Simulation summary

BeLiSb in F-43m, #216 / r2SCAN meta-GGA / G: 55 GPa / E-modulus: 125 GPa
C5Hf2Sc4 in C2/m, #12 / r2SCAN meta-GGA / G: 106 GPa / E-modulus: 254 GPa
Al2LiMgNi3 in I4mm, #107 / r2SCAN meta-GGA / G: 34 GPa / E-modulus: 86 GPa
LiLa2NbO6 in P21/c / r2SCAN meta-GGA / G: 56.8 GPa / E-modulus: 144 GPa
Ba2Nb7O8F2 in I4/mmm / r2SCAN meta-GGA / G: 74 GPa / E-modulus: 190 GPa
KNaBa4C12H7 in P3m1, #156 / r2SCAN meta-GGA / G: 48 GPa / E-modulus: 116 GPa
Ge2HfNi4Sc2Si2 in Immm, #71 / r2SCAN meta-GGA / G: 101 GPa / E-modulus: 250 GPa
F6TiTl2 in P63mc, #186 / r2SCAN meta-GGA / G: 9 GPa / E-modulus: 25 GPa
CuFe4LiO8 in P43212, #96 / r2SCAN+U / G: 74 GPa / E-modulus: 193 GPa
Pd19Tl5 in Pmmm, #47 / r2SCAN meta-GGA / G: 39 GPa / E-modulus: 107 GPa
dhcp La in P63/mmc / r2SCAN meta-GGA / G: 12 GPa / E-modulus: 31 GPa; vs measured: shear modulus 14.9 GPa (dhcp), Young's modulus 36.6 GPa (4-layer polytype, CRC handbook value)
As3InO12Sc2 in Imma, #74 / r2SCAN meta-GGA / G: 71 GPa / E-modulus: 186 GPa